DFT results

crystal & symmetry & theory & remark & result & experimental value \\
\hline
CsIBr6 & R-3m & r²SCAN+D3(BJ)-ATM & without LO-TO splitting & top zone-centre optical mode 190 cm⁻¹ & - \\
Ga$_{4}$AlN$_{5}$ & I-4 & LDA & - & atomic volume 10.9 Å^3/atom & - \\
Pt3Al & I4/mcm & LDA & - & formation energy -0.73 eV atom⁻¹ & Pt3Al (P4/mbm): formation enthalpy = -280 kJ/mol (quoted from the de Boer 1988 and Pretorius 1991 compilations) \\
SrZn$_{2}$Ga & R-3m & PBEsol & - & formation energy -0.24 eV atom⁻¹ & - \\
Ga$_{4}$BSb$_{5}$ & Imm2 & r²SCAN & - & formation energy -0.06 eV atom⁻¹ & - \\
Eu$_{2}$Au$_{4}$ZnGaIn$_{2}$ & C222 & r²SCAN & - & theoretical energy band gap 0.00 eV & - \\
Cu2AlInW4O16 & C2 & PBEsol & - & speed of sound (longitudinal, polycrystalline) 5.335 km/s; polycrystalline transverse sound velocity 2.681 km/s; θ$_{D}$^el 402.9 K & - \\
RbBaSrO6I & R3 & MACE-MPA-0 (machine-learned potential) & without LO-TO splitting & top zone-centre optical mode 634 cm⁻¹ & - \\
In$_{3}$PAs$_{2}$ & Pmm2 & GFN1-xTB (tight binding) & without LO-TO splitting & top zone-centre optical mode 336 cm⁻¹ & - \\
TaMoSi$_{4}$C$_{6}$ & P3m1 & rev-vdW-DF2 & - & formation energy 0.05 eV atom⁻¹ & - \\
HfZr$_{3}$ & Pmm2 & r²SCAN & - & formation energy 0.00 eV atom⁻¹ & - \\
Cu$_{2}$SiS$_{3}$ & Cmc2$_{1}$ & r²SCAN+D3(BJ) & - & average high-frequency dielectric constant 7.817; zero-frequency electronic refractive index (directional average) 2.796 & - \\
MnCo$_{2}$Sn & Fm-3m & PBEsol+SOC & - & net magnetization 1.26 μ_B/atom & saturation moment per atom = 1.27 μB (saturation magnetisation) \\
As4SeS3Cl4 & Cm & rSCAN & - & theoretical energy band gap 1.48 eV & - \\
Zr$_{2}$Ag$_{2}$GaAl & P-6m2 & HISS & - & theoretical energy band gap 0.00 eV & - \\
Sc3CuO & Pm-3m & MS0 & - & formation energy -1.34 eV atom⁻¹ & - \\